Calculated properties

According to DFT-PBE, ordered Ba$_{0.5}$Sr$_{0.5}$Hf$_{0.5}$Zr$_{0.5}$O$_{3}$ [F$\bar{4}$3m, #216] has a volume of 14.7 Å³/atom.
According to PET-OMAD-S+D3(BJ) (machine-learned potential), Se [P3121] has a volume of 22.4 Å³/atom. In experiments on it, the volume is 27.26 Å³/atom (diffraction).
According to DFT-PBEsol, rutile HfO2 [P42/mnm] has a computed smallest direct gap of 3.829 eV. In experiments on HfO2 (monoclinic, P21/c), the smallest direct gap is 5.61 eV (powder, 300 K, diffuse reflectance).
At the DFT-PBEsol level, ordered Ta$_{0.2}$Nb$_{0.8}$N [Cm, #8] (-1% uniaxial strain along [001]) shows a computed band gap of 0.00 eV.
According to SevenNet-l3i5 (machine-learned potential), ordered Hf$_{0.5}$Ti$_{0.5}$MoO$_{4}$ [P2/m, #10] has a volume of 11.9 Å³/atom.
According to DFT-PBEsol, FeB-type TiSi [Pnma, #62] (+0.8% biaxial strain in the (010) plane) has a volume of 14.7 Å³/atom.
At the DFT-r2SCAN level, NaI [Fm-3m] (-3% uniaxial strain along [111]) (remark: doubtful: differences from other cells or methods may come from unequal k-meshes, smearings or other settings) shows a lowest optical phonon at the zone centre (negative if imaginary) of 114.6 cm⁻¹.
According to DFT-PBE, SnZrGe2Si2N8 [Pm] (+3% biaxial strain in the (010) plane) has a volume of 14.1 Å³/atom.
According to PET-OMat-S (machine-learned potential), ordered Ta$_{0.5}$Nb$_{0.5}$As$_{0.5}$P$_{0.5}$ [Imm2, #44] (+3% biaxial strain in the (010) plane) has a volume of 17.4 Å³/atom.
According to MACE-MPA-0 (machine-learned potential), ordered Na$_{0.5}$Li$_{0.5}$TaO$_{3}$ [R3, #146] has an elastic constant C44 of 65.38 GPa, a Poisson's ratio (Hill average) of 0.222, a longitudinal speed of sound in a polycrystal of 5.347 km/s, a transverse speed of sound in a polycrystal of 3.197 km/s and an elastic Debye temperature of 463.8 K.
According to DFT-PBE, ordered Sc$_{0.25}$In$_{0.25}$Al$_{0.5}$N [P2/m, #10] (+2% biaxial strain in the (001) plane, other dimensions held) has a mean distance to the nearest neighbour of 2.154 Å, a shortest distance from Al to its first shell of neighbours of 2.110 Å and a longest distance from Al to its first shell of neighbours of 2.162 Å.
At the PBE+D3(BJ) level, MoVS$_{2}$Se$_{2}$ [P3m1, #156] (-3% biaxial strain in the (0001) plane) shows a largest spin moment on one atom of 0.639 μB, an energy relative to the unstrained cell of 24.77 meV/atom and a mean in-plane stress, positive in tension of -7.398 GPa.
According to revTPSS, PtSn4 [Ccce] has a volume of 23.3 Å³/atom. Measurements on PtSn4 (Ccce) find a volume of 23.39 Å³/atom (diffraction).
According to DFT-PBEsol, Ga$_{2}$AlAs$_{3}$ [P6$_{3}$mc, #186] has a mean electron effective mass of 0.05 m_e.
According to DFT-PBEsol, Fe$_{2}$Co$_{3}$Ag$_{3}$ [P4mm, #99] (+1.5% uniaxial strain along [001]) has a computed band gap of 0.00 eV.
According to DFT-PBEsol, B2 CoAl [Pm-3m] (at 5 GPa) (remark: doubtful) has a mean Fermi velocity of 3.016 10⁵ m/s.